rhombohedral BiFeO3 in R3c, at 5 GPa by PBEsol+U → total magnetic moment per atom 0.00 μB/atom; vs experiment: BiFeO3 (perovskite): saturation moment per atom 0.01 μB (in a saturating field, 5 K, weak ferromagnetism of canted antiferromagnet, epitaxial film, SQUID magnetometry)
Ni-Cu compound NiCu2 in Fm-3m, no. 225 by LDA → theoretical density 8.208 g/cm^3, mean nearest-neighbour distance 2.303 Å, unit cell dimension a 5.317 Å, average distance from the Cu site to its 4 nearest neighbors 2.303 Å
TiSiO4 in C2/m, no. 12, +1.5% uniaxial strain parallel to [010] by PBEsol → volume per atom 10.1 Å³ per atom
delafossite CuAlO2 in R-3m, +2.4% biaxial strain in the (0001) plane, other dimensions held by rigid-ion Morse (force field) → energy relative to the unstrained structure 13.17 meV per atom, mean in-plane stress σ_∥ (positive = tensile) 8.465 GPa
Tl2SnCl6 (thallium tin chloride) in Fm-3m, no. 225 by PBE → electron effective mass m* 0.55 m_e
Nb2AsP in Pc, no. 7, +1.5% uniaxial strain parallel to [010] by PBE → calculated E_gap 0.00 eV
matlockite-type BaFBr in P4/nmm, no. 129 by PBEsol → calculated lowest direct band-gap energy E_dir 4.659 eV; vs experiment: optical gap 7.6 eV (excitation spectrum threshold)
Ag2CO3 in P2_1/m, no. 11, (100) biaxial strain, ε = +1.5% by PBEsol → frequency of the lowest Γ-point optical mode (negative values denote imaginary frequencies) 19.40 cm⁻¹
HfSiO4 in Fmmm, no. 69, -1.6% uniaxial strain parallel to [010] by r2SCAN → d_max from Hf to its first coordination shell 1.935 Å, mean transverse normal strain 0.641 %
PtTe2, sheet by HSE06 → calculated lowest direct band-gap energy E_dir 1.429 eV
CdGeAs2 in Aem2, no. 39 by r2SCAN → E_form -0.12 eV/atom; vs experiment: CdGeAs2 (I-42d): formation enthalpy -64.8 kJ/mol
CaCdCl4 in P2/m by LDA → calculated lowest direct band-gap energy E_dir 3.463 eV
WS2 (tungsten sulfide), 2D sheet, isotropic in-plane strain of +1% by PBEsol → energy relative to the unstrained structure 2.998 meV per atom, average in-plane stress σ_2D (+ tensile, − compressive) 1.796 N/m
Li-Cd compound Li3Cd in Fm-3m, no. 225 by r2SCAN → electronic density of states near the Fermi level (within about 0.2 eV) 0.433 states/eV per atom, ⟨v_F⟩ 8.237 10⁵ m/s, polycrystalline shear modulus in the Voigt-Reuss-Hill approximation 8.45 GPa, VRH-averaged elastic modulus E 22.62 GPa, c11 26.01 GPa, c12 21.88 GPa
Cd2MgSeTe2 in P3m1, no. 156, (0001) biaxial strain, ε = +2% by SevenNet-l3i5+D3(BJ) (machine-learned potential) → energy relative to the unstrained structure 5.339 meV per atom, mean in-plane stress σ_∥ (positive = tensile) 1.316 GPa
InSe (indium selenide), 2D sheet, uniaxial strain ε_yy = +2.4%, y in-plane and ⊥ shortest lattice vector by PET-OMAD-S (machine-learned potential) → energy relative to the unstrained structure 2.802 meV per atom, in-plane uniaxial stress (+ tensile, − compressive) 1.071 N/m
Sr2ZrTiO6 in Fm-3m by PBE0 → calculated E_gap 4.75 eV
V3Fe8CdO16 in Pmm2 by PBE+U → unit cell dimension a 6.161 Å, b-axis length 6.166 Å, lattice constant c 8.599 Å
Ni in Fm-3m, spins alternating (001) planes by PW91 (remark: doubtful) → electronic density of states near the Fermi level (within about 0.4 eV) 2.107 states/eV per atom
Hf-V-Ru compound Hf2VRu in P4/mmm, no. 123 by MACE-MPA-0 (machine-learned potential) → volume per atom 17.6 Å³ per atom
AlB2N2P in Imm2, -1.2% biaxial strain in the (001) plane by SevenNet-l3i5 (machine-learned potential) → energy relative to the unstrained structure 2.496 meV per atom, mean in-plane stress σ_∥ (positive = tensile) -2.446 GPa
CdAl2Se2Te2 in C2, no. 5, (001) biaxial strain, ε = -1.5% by HSE06@PBE → calculated lowest direct band-gap energy E_dir 2.315 eV
HfSe2 (hafnium selenide), 2D sheet, isotropic in-plane strain of +4% by HSE06 → calculated lowest direct band-gap energy E_dir 2.383 eV
C15 ScIr2 in Fd-3m by PET-OMat-S (machine-learned potential) → K_0 210 GPa
Ga3AlP3As in Amm2, no. 38 by PBE0@PBE → calculated E_gap 2.71 eV
Ni-Pd compound Ni3Pd in Pmmn, no. 59 by SCAN (remark: doubtful: it includes the strain energy of another functional's geometry) → energy relative to the Fm-3m phase -95.01 meV per atom
ScIn4GaN6 (scandium indium gallium nitride) in P3m1, no. 156 by SevenNet-0 (machine-learned potential) → c44 45.45 GPa, Poisson's ratio ν_H in the Hill approximation 0.327, longitudinal wave velocity of the polycrystalline aggregate 5.592 km s⁻¹, shear sound speed (polycrystalline) 2.834 km s⁻¹, θ_D from the mean sound velocity 382.6 K
MgCdZn2O4 in Pmm2, -1% biaxial strain in the (100) plane by LDA (remark: doubtful) → directionally averaged hole effective mass (harmonic mean) 0.598 m_e
Ge2SbBiTe5 in P3m1, no. 156 by rev-vdW-DF2 → directionally averaged hole effective mass (harmonic mean) 0.062 m_e
Al-Nb compound Al2Nb in P6/mmm, no. 191, lattice fixed to that of Al2Mo by PBEsol → frequency of the lowest Γ-point optical mode (negative values denote imaginary frequencies) 110.3 cm⁻¹
SnZnO2 (tin zinc oxide) in P4mm, no. 99 by LDA → E_form -1.25 eV/atom
GeSi2N4 in Imma, +0.8% biaxial strain in the (001) plane by SevenNet-0 (machine-learned potential) (remark: without LO-TO splitting) → highest optical phonon frequency at Γ 882 cm⁻¹